{"compound": "LaSbO3", "space_group": "P21/m", "method": "r2SCAN", "formation energy [eV/atom]": -2.57}
{"compound": "HfNbC₂", "space_group": "R-3m", "method": "r2SCAN", "formation energy [eV/atom]": -0.88}
{"compound": "SrNb₂O₄", "space_group": "Pbcm", "method": "r2SCAN", "formation energy [eV/atom]": -2.87}
{"compound": "Mg₇CdGe₈As₁₂P₄", "space_group": "P1", "method": "r2SCANh", "formation energy [eV/atom]": -0.35}
{"compound": "popovite (Cu₅O₂(AsO₄)₂)", "method": "HSE06", "formation energy [eV/atom]": -0.97}
{"compound": "NaGaTe2", "space_group": "I4/mcm", "method": "HSE06", "formation energy [eV/atom]": -0.70}
{"compound": "In2HfO5", "space_group": "Cmcm", "method": "r2SCAN", "formation energy [eV/atom]": -2.51}
{"compound": "NaNdPdO₃", "space_group": "C2/m", "method": "r2SCAN", "formation energy [eV/atom]": -2.13}
{"compound": "CuRhSnS₄", "space_group": "P4₁22", "method": "r2SCAN+rVV10", "formation energy [eV/atom]": -0.62}
{"compound": "Ta2VOs", "space_group": "Fm-3m", "method": "r2SCAN", "formation energy [eV/atom]": -0.39}
{"compound": "TlSb(PO₄)₂", "space_group": "P-3", "method": "r2SCAN+rVV10", "formation energy [eV/atom]": -2.02}
{"compound": "Ca₁₅Bi₃₂ZnO₆₄", "space_group": "C2/m", "method": "r2SCAN", "formation energy [eV/atom]": -1.81}
{"compound": "Ag7MgCd4Ge4S16", "space_group": "P1", "method": "r2SCANh", "formation energy [eV/atom]": -0.51}
{"compound": "CaZn₇Sn₈As₁₆", "space_group": "I-4", "method": "r2SCAN", "formation energy [eV/atom]": -0.28}
{"compound": "GaZrSe", "space_group": "P4/nmm", "method": "r2SCAN+rVV10", "formation energy [eV/atom]": -1.11}
{"compound": "MnAl₂", "space_group": "I4/mmm", "system": "no spin", "method": "r2SCAN", "formation energy [eV/atom]": -0.06}
{"compound": "RbCdBr₃", "space_group": "C2/c", "method": "r2SCAN+rVV10", "formation energy [eV/atom]": -1.42, "observed": "RbCdBr3 (Pnma): formation enthalpy = -727 kJ/mol (by solution calorimetry)"}
{"compound": "MgAg₁₅", "space_group": "P4/mmm", "system": "no spin", "method": "r2SCAN", "formation energy [eV/atom]": -0.03}
{"compound": "Mn₃CoB₄", "space_group": "Pm", "method": "r2SCAN", "formation energy [eV/atom]": -0.39}
{"compound": "TiMoAs₂", "space_group": "Pmc2₁", "method": "r2SCAN", "formation energy [eV/atom]": -0.66}
{"compound": "ErAl₂Si₂", "space_group": "P-3m1", "method": "PBEsol", "formation energy [eV/atom]": -0.38}
{"compound": "Y₇InCr₈Te₈O₄₈", "space_group": "P-1", "method": "r2SCANh", "formation energy [eV/atom]": -2.30}
{"compound": "Sc₃AlO", "space_group": "Pm-3m", "method": "r2SCAN+rVV10", "formation energy [eV/atom]": -1.59}
{"compound": "HfTaRe₂", "space_group": "Fm-3m", "method": "r2SCAN", "formation energy [eV/atom]": -0.44}
{"compound": "Ta2Nb2C3", "space_group": "C2/m", "method": "r2SCAN", "formation energy [eV/atom]": -0.70}
{"compound": "CuCd₂GaTe₄", "space_group": "I-4", "method": "r2SCAN", "formation energy [eV/atom]": -0.44}
{"compound": "KCu₂S₃", "space_group": "P2₁/c", "method": "r2SCAN", "formation energy [eV/atom]": -0.50}
{"compound": "Cu₂ZrSe₃", "space_group": "C2/m", "method": "r2SCAN+rVV10", "formation energy [eV/atom]": -0.88}
{"compound": "SnS", "space_group": "Pmn21", "method": "r2SCAN+rVV10", "formation energy [eV/atom]": -0.47, "observed": "SnS (Pnma): formation enthalpy = -100 kJ/mol (298 K)"}
{"compound": "LaTiO₂N", "space_group": "I2₁2₁2₁", "method": "HSE06", "formation energy [eV/atom]": -2.84}
{"compound": "AgSi₂₉N₄₀", "space_group": "P1", "method": "r2SCAN", "formation energy [eV/atom]": -1.13}
{"compound": "Sc15VC8", "space_group": "P3m1", "method": "r2SCAN", "formation energy [eV/atom]": -0.53}